Computed values

- monoclinic YAgSe<sub>2</sub> (C2/m): PET-OMAD-S (machine-learned potential) lowest zone-centre optic mode frequency (negative when imaginary) 53.35 1/cm
- TaNbAsN (Cm): WC (remark: doubtful: it includes the strain energy of another functional's geometry) enthalpy of formation -0.83 eV per atom
- orthorhombic BaLa<sub>2</sub>O<sub>4</sub> (Cmcm), under uniaxial strain of -0.75% in the [100] direction: DFT-HSE06 calculated min. direct gap 3.925 eV
- Zr3W2 (I4/mmm): PET-MAD-S 1.6 (machine-learned potential) cell volume per atom 19.9 Å³ per atom
- monoclinic HfPdNi<sub>2</sub>Si<sub>4</sub> (Pm): DFT (LDA) DOS near E<sub>F</sub> (about ±0.2 eV) 0.432 states/eV per atom
- PdGeSe4 (P2/m), +3% biaxial strain in the (100) plane: HSE06+D3(BJ) DOS near E<sub>F</sub> (about ±0.2 eV) 0.094 states/eV per atom
- orthorhombic Mn<sub>5</sub>Zn (Cmmm): DFT-PBEsol cell volume per atom 11.1 Å³ per atom
- Cr3Zn (Cmmm): DFT-r2SCAN theoretical density 7.763 g/cm3, mean nearest-neighbor separation 2.444 angstrom, cell length a 2.895 angstrom, length of lattice vector b 3.973 angstrom, lattice constant c 8.232 angstrom, mean bond length between the Zn site and its 14 nearest neighbours 2.694 angstrom
- tetragonal Co<sub>2</sub>MnAl<sub>4</sub> (I4mm): MACE-MPA-0 (machine-learned potential) (remark: not the ground state; doubtful: it relaxed to a cell whose proportions differ from the given one's by over 8%) Hill shear modulus 40.27 GPa, E<sub>VRH</sub> 105.8 GPa, Poisson's ratio (Voigt–Reuss–Hill average) 0.314, longitudinal wave velocity of the polycrystalline aggregate 5.434 km/s, v<sub>t</sub> (polycrystal) 2.831 km/s, elastic-constant Debye temperature T<sub>D</sub> 398.5 K
- monoclinic Zr<sub>2</sub>FeSi<sub>2</sub> (C2/m), under uniaxial strain of -0.5% in the [001] direction: DFT (LDA) calculated energy band gap 0.00 eV
- monoclinic BiO<sub>2</sub> (C2/c): DFT-PBEsol electron effective mass 0.61 mₑ
- C10H4N2S2 (P21/c), +2% biaxial strain in the (010) plane: r²SCAN+D3(BJ) cell length a 3.897 angstrom, length of lattice vector b 9.578 angstrom, lattice constant c 12.02 angstrom, theoretical density 1.602 g/cm3, mean nearest-neighbor separation 1.238 angstrom, shortest S nearest-neighbour distance 1.707 angstrom [experimental value: C10H4N2S2 (P21/c): a = 3.908, b = 9.883, c = 12.009 Å (single crystal, 293 K, single-crystal X-ray diffraction, on the paper's own axes)]
- tetragonal SrZn<sub>3</sub>Ga (I4mm), +1.5% equibiaxial strain in (110): DFT-PBEsol DOS near E<sub>F</sub> (about ±0.2 eV) 0.455 states/eV per atom, energy relative to the unstrained structure 2.361 meV atom⁻¹, direction-averaged in-plane stress σ<sub>ip</sub> (positive for tension) 1.443 GPa
- orpiment (As<sub>2</sub>S<sub>3</sub>): rev-vdW-DF2 m<sub>h</sub>* (harmonic average over directions) 0.757 mₑ
- Ga2Zn2O5 (P-3m1): RS-DDH calculated min. direct gap 3.825 eV
- cubic Rb<sub>3</sub>CrTe<sub>4</sub> (I-43m): DFT-HSE06 largest on-site spin moment 2.951 μB
- BaCaPt (P4/nmm): BLYP calculated energy band gap 0.00 eV
- CaAlNO (Pca21): HSE06+BSE n(589 nm) with excitonic effects 2.022
- orthorhombic ordered CdS<sub>0.6</sub>Te<sub>0.4</sub> (Imm2), +1.5% equibiaxial strain in (010): PET-OMat-S (machine-learned potential) cell volume per atom 30.4 Å³ per atom
- HfCrRuAl (F-43m), spins parallel: MN12-SX largest on-site spin moment 3.401 μB
- monoclinic Al<sub>2</sub>NP (Cm): PET-OMat-S (machine-learned potential) elastic-constant Debye temperature T<sub>D</sub> 659.8 K
- monoclinic ordered NiTe<sub>0.5</sub>Se<sub>1.5</sub> (Pm): r²SCAN+D3(BJ) DOS near E<sub>F</sub> (about ±0.4 eV) 0.463 states/eV per atom
- hexagonal Ti<sub>3</sub>Ru<sub>3</sub>GeSi<sub>2</sub> (P-62m): DFT-HSE06 DOS near E<sub>F</sub> (about ±0.2 eV) 0.422 states/eV per atom
- orthorhombic Zr<sub>3</sub>Pd<sub>2</sub>Cu (Cmmm): EAM (force field) (remark: doubtful: it relaxed to a cell whose proportions differ from the given one's by over 8%) cell volume per atom 18.6 Å³ per atom
- hexagonal Fe<sub>5</sub>Si (P-62m), +0.5% equibiaxial strain in (0001): DFT-r2SCAN total magnetic moment per atom 2.16 μB per atom
- SnC2N4 (Pn-3m): WC cell volume per atom 28.8 Å³ per atom
- Cd2Be4Se3Te3 (P3m1): PET-OMat-S (machine-learned potential) cell volume per atom 23.9 Å³ per atom
- 2H-NbSe<sub>2</sub>, under uniaxial strain of +3% in the [1-100] direction: r²SCAN+D3(BJ) cell volume per atom 22.6 Å³ per atom [experimental value: unstrained NbSe2 (P63/mmc): volume = 21.44 Å³/atom (diffraction)]
- Ge4 Nd1 Rh6 (P$\bar{6}$m2), P = 4 GPa: DFT-PBEsol reflectivity R(λ = 589 nm) 52.46 %, index of refraction at 589 nm 3.448, 589 nm extinction coefficient 3.038, index of refraction at 193 nm 1.829, 193 nm extinction coefficient 1.997
- wurtzite LiBr: PBEsol0 calculated energy band gap 6.57 eV [experimental value: LiBr (NaCl structure, Fm-3m): band gap = 7.6 eV]
- triclinic KPH (P1): DFT-PBEsol electron effective mass 0.48 mₑ
- cubic Mg<sub>2</sub>Sc<sub>6</sub>O (Fm-3m), at 6 GPa: MS-B86bl cell volume per atom 19.7 Å³ per atom